Task: estimate the DFT-PBEsol result for AlPtCoMn(1 1 0) surface (space group No. 216) (8.4 Å thin film) (remark: doubtful).
Answer: spin polarization near EF -11.63 %

Task: estimate the DFT-PBEsol result for Zr_{Fe}⁰ in Al₃FeZr₂ (space group No. 166) (24 atoms per supercell) (remark: doubtful).
Answer: spin polarization near EF -5.43 % and total spin moment per cell 4.366 μB

Q: What does DFT-PBEsol give for V_{Co}⁰ (site 1 of 2) in Co₆NbTi (space group No. 187) (24 atoms per supercell)?
A: The spin polarization near EF is -3.49 %, the total spin moment per cell is 1.183 μB and the largest atomic spin magnetic moment is 0.179 μB.

Task: estimate the BEEF-vdW result for Pt₃Co(1 0 0) surface (space group No. 139) (5.7 Å thin film) (remark: doubtful).
Answer: spin polarization near EF -45.17 %

Task: estimate the DFT-PBEsol result for Cu3Nb2O8 (space group P-1) (remark: not the ground state).
Answer: spin polarization near EF -8.57 %, isotropic shear modulus μ (Hill approximation) 48.10 GPa, VRH-averaged elastic modulus E 126.1 GPa, largest atomic spin magnetic moment 0.542 μB, isotropic Poisson ratio (VRH) 0.311 and vL (polycrystal) 5.579 km s⁻¹
In experiments on it, the ordered moment is 0.69 μB (triclinic, polar helicoidal magnetic phase, powder, for Cu, 1.6 K).

Task: estimate the DFT-HSE06 result for As_{P} in PdFeP (space group No. 129) (1 out of 8).
Answer: spin polarization near EF -5.72 %, total spin moment per cell 14.96 μB and largest atomic spin magnetic moment 2.582 μB

Q: What does DFT-PBEsol give for Si_{Al} in AlCuNi₂ (space group No. 166) (12.5% Si-doped) (remark: doubtful: the average over energy may be far from the value at the Fermi level itself, and can even change the other way)?
A: The spin polarization near EF is -13.22 %.

Q: What does DFT-PBEsol give for antiperovskite SnCo₃C?
A: The spin polarization near EF is -8.50 % and the largest atomic spin magnetic moment is 0.491 μB.